DFT results

With TM, we obtain for SrRuP (space group P4/nmm) (-1.6% biaxial strain in the (001) plane) a volume per atom of 23 Å^3/atom.

With PBEsol, we obtain for hexagonal Ca2PdCuP2 (space group P-6m2) (remark: doubtful) a c-axis resistivity due to electron-phonon scattering at 300 K of 1204 μΩ·cm.

With PBEsol, we obtain for monoclinic SrZnP (space group C2/m) a theoretical direct band gap of 0.805 eV.

With HSE06, we obtain for Zr2Si (space group I4/mcm) (-1.6% biaxial strain in the (001) plane) a theoretical Eg of 0.0 eV. Experimentally, unstrained Zr2Si (tetragonal, I4/mcm) has a band gap of 0 eV (metallic, no gap).

Calculations on monoclinic MgPb2SnSe3S (space group Pm) with r2SCAN yield a mean interatomic distance between sulfur and its 6 nearest neighbouring atoms of 2.939 angstrom and a mean interatomic distance between selenium and its 6 nearest neighbouring atoms of 3.003 angstrom.

Calculations on triclinic K3ZnF6 (space group P-1) with PET-MAD-S 1.6 (machine-learned potential) yield a compression modulus of 41 GPa.

With r²SCAN+rVV10, we obtain for orthorhombic Ca3YLu2Rh6 (space group Cmmm) a formation energy of -0.7 eV per atom.

With r2SCAN, we obtain for monoclinic K2ScSbTe2S2 (space group P2/m) a mean interatomic distance between tellurium and its 3 nearest neighbouring atoms of 2.948 angstrom and a mean interatomic distance between sulfur and its 3 nearest neighbouring atoms of 2.787 angstrom.

Calculations on hexagonal Mn3Sn (space group P63/mmc) with MACE-MPA-0 (machine-learned potential) yield a volume per atom of 14 Å^3/atom. Measurements on it find a volume of 15.77 Å³/atom (diffraction).

Calculations on cubic TiMnRhGe (space group F-43m) (with the lattice vectors of TiMnRhSn) with PET-OMat-S (machine-learned potential) yield a min. optical phonon freq. at Γ (imag. as negative) of 152.8 1/cm.

Calculations on trigonal CsNaAg2Te2 (space group P-3m1) with PBEsol (remark: doubtful) yield a direction-averaged optical dielectric constant of 9.635 and a mean long-wavelength refractive index of 3.104.

With LDA, we obtain for tetragonal CsRbGeCl4 (space group I4mm) a volume per atom of 30 Å^3/atom.